Simulation summary

| compound | space group | case | functional | remark | result | experiment |
|---|---|---|---|---|---|---|
| K₃VTe₄ | I-43m | - | DFT-LDA | - | volume 33.5 Å³/atom | - |
| ordered NaZnAs₀.₅P₀.₅ | P-4m2 | - | DFT (PBEsol) | - | elastic constant C33 102.3 GPa; elastic constant C44 8.56 GPa; Poisson's ratio (Hill average) 0.350; longitudinal speed of sound in a polycrystal 4.308 km/s; transverse speed of sound in a polycrystal 2.069 km/s; elastic Debye temperature 258.0 K | - |
| Sr2CrNbO6 | Fm-3m | spins ferromagnetic | r2SCAN meta-GGA | - | energy of formation -3.12 eV/atom | - |
| ScP (scandium phosphide) | P-6m2 | - | PET-OMAD-S (machine-learned potential) | - | energy of formation -1.20 eV/atom | ScP (Fm-3m): formation enthalpy -343 kJ/mol (298 K, Knudsen effusion at 1767-2209 K) |
| chalcopyrite zinc silicon arsenide | - | +3.6% uniaxial strain along [001], other dimensions held | N12 | - | hole mass (harmonic mean over directions) 0.152 m_e | - |
| Sn3Ge12Si | R3m | -0.8% biaxial strain in the (0001) plane | HSE06 hybrid DFT | - | energy relative to the unstrained cell 1.589 meV/atom; mean in-plane stress, positive in tension -1.323 GPa | - |
| Al₃Sc₂In₂N₇ | I4/mmm | - | PET-OMat-S (machine-learned potential) | - | elastic constant C44 143.5 GPa; Poisson's ratio (Hill average) 0.223; longitudinal speed of sound in a polycrystal 8.033 km/s; transverse speed of sound in a polycrystal 4.795 km/s; elastic Debye temperature 713.9 K | - |
| UCoGa5 | P4/mmm | - | HSEsol | - | largest spin moment on one atom 2.166 μB | - |
| C₁₂H₁₂N₂O₂ | P-1 | at 3 GPa | DFT-LDA | - | volume 7.2 Å³/atom | - |
| GdAg2In | Pm-3m | - | HSE06 hybrid DFT | - | density of states within about 0.4 eV of the Fermi level 0.438 states/eV per atom; spin polarisation near the Fermi level 33.49 %; largest spin moment on one atom 7.599 μB | - |
| Zr₄HgC₂Bi | P-6m2 | - | DFT (PBEsol) | - | density of states within about 0.2 eV of the Fermi level 0.529 states/eV per atom | - |
| C26H26F2N2S3 | P-1 | - | r2SCAN+D3(BJ) | doubtful | hole mass (harmonic mean over directions) 2.783 m_e | - |
| CrPtPd₆ | P4/mmm | - | DFT (PBEsol) | - | transverse speed of sound in a polycrystal 2.362 km/s; elastic Debye temperature 324.8 K | - |
| Na₃Sr₃Sb₂Bi | P-62m | - | optB88-vdW | - | mean electron mass 0.09 m_e | - |
| Ti₈Ir | I4/mmm | at 4 GPa | MS0 | - | calculated band gap 0.00 eV | - |
| Nb₃HfSi₂Sn₂ | P-6m2 | - | PET-OMat-S (machine-learned potential) | without LO-TO splitting | top optical phonon 421 cm-1 | - |
| ordered In₀.₂₅Ga₀.₇₅Sb₀.₇₅As₀.₂₅ | R3m | -2% uniaxial strain along [11-20] | r2SCAN meta-GGA | - | mean transverse strain 0.461 % | - |
| Ca2CdO3 | C2/m | - | revTPSS | doubtful: it includes the strain energy of another functional's geometry | energy relative to the Immm order 1.505 meV/atom | - |
| Ga3AlP2SbAs | P1 | at 2 GPa | ωB97X | - | calculated band gap 5.32 eV | - |
| La3RuSn | Pm-3m | - | PET-OMat-S (machine-learned potential) | - | lowest optical phonon at the zone centre (negative if imaginary) -68.96 cm⁻¹ | - |
| Fe4Pt3Mn | C2/m | - | PET-OMat-S (machine-learned potential) | - | shear modulus (Hill average) 97.33 GPa; Young's modulus (Hill average) 224.1 GPa; Poisson's ratio (Hill average) 0.151; longitudinal speed of sound in a polycrystal 4.153 km/s; transverse speed of sound in a polycrystal 2.662 km/s; elastic Debye temperature 369.8 K | - |
| HfGeO₄ (hafnium germanate) | Cmmm | -3.6% biaxial strain in the (100) plane, other dimensions held | HSE06 hybrid DFT | - | mean distance to the nearest neighbour 1.891 Å; shortest distance from O to its first shell of neighbours 1.859 Å; longest distance from O to its first shell of neighbours 2.013 Å | - |
| NiCuAl₄ | C2/m | - | DFT-LDA | - | volume 13.3 Å³/atom | - |
| MoCo₄Pt | F-43m | - | DFT (PBEsol) | - | lowest optical phonon at the zone centre (negative if imaginary) 85.40 cm⁻¹ | - |
| Cs2LiNF6 | Fm-3m | at 9 GPa | HSE06 hybrid DFT | - | lowest optical phonon at the zone centre (negative if imaginary) -424.2 cm⁻¹ | - |
| Ti2Sn | P63/mmc | - | MACE-MPA-0 (machine-learned potential) | - | bulk modulus 138 GPa | - |
| Ti₂TaMn₃ | P4/mmm | - | mBEEF | - | density of states within about 0.2 eV of the Fermi level 0.963 states/eV per atom | - |
| Ti₄CuAl | P4/mmm | +1.5% biaxial strain in the (110) plane | DFT (PBEsol) | - | volume 15.7 Å³/atom | - |
| Cu₂ZnSiSSe₃ | P1 | - | HSE06 hybrid DFT | - | density 4.913 g/cm³; mean distance to the nearest neighbour 2.273 Å | - |
| Sc₆BC | P2/m | - | r2SCAN meta-GGA | - | lattice constant a 6.073 Å; lattice constant b 3.252 Å; lattice constant c 8.469 Å; density 2.941 g/cm³; mean distance to the nearest neighbour 2.534 Å; β of the conventional cell 99.06 ° | - |
| NaCrTe₂ | R-3m | - | r2SCAN meta-GGA | - | largest spin moment on one atom 3.324 μB | - |
| ordered AgBS₁.₅Se₀.₅ | P1 | P1 order with 42% unlike pairs | LMBJ | - | calculated band gap 2.67 eV | - |